DFT results

Calculations on NbTa2SbO10 in No. 6 (under uniaxial strain of +1% in the [100] direction) with GGA-PBE yield a calculated minimum vertical band gap of 1.679 eV.

Calculations on ordered Ge0.25Si0.75 in No. 160 ((0001) in-plane biaxial strain of -3%) with GFN1-xTB (tight binding) yield an elastic strain energy of 23.38 meV/atom and an avg. in-plane stress (+ = tension) of -5.751 GPa.

With PET-OMAD-S (machine-learned potential), we obtain for GaBP2 in No. 160 ((0001) in-plane biaxial strain of -1%) an elastic strain energy of 2.085 meV/atom and an avg. in-plane stress (+ = tension) of -2.244 GPa.

Calculations on Au4Co4YLaAs4 in No. 6 (under uniaxial strain of +2% in the [100] direction) with GGA-PBEsol yield a length of lattice vector a of 7.651 Å, a lattice parameter b of 3.726 Å, a c of 8.332 Å, a density of 10.92 g cm⁻³, a ⟨d_NN⟩ of 2.499 Å and a shortest bond length from La to its first coordination sphere of 3.021 Å.

With r²SCAN, we obtain for LaRhGe3 in I4mm (-3% biaxial strain in the (110) plane) a calculated bandgap energy of 0.00 eV. Measurements on unstrained LaRhGe3 (I4mm) find a band gap of 0 eV (a metal, no gap).

With GGA-PBE, we obtain for ordered Hf0.25Zr0.25Ti0.5N in No. 47 a mean density of states in a window of roughly ±0.2 eV centred on E_F of 0.421 states/eV per atom.

With DFT-LDA, we obtain for SnHfO4 in No. 65 ((001) in-plane biaxial strain of -2.25%) a mean atomic volume of 11.8 Å^3/atom.

With MACE-MPA-0+D3(BJ) (machine-learned potential), we obtain for sphalerite-type CdTe a bulk modulus B of 38 GPa. Experiment gives it a bulk modulus of 42 GPa (zincblende, powder, high-pressure XRD).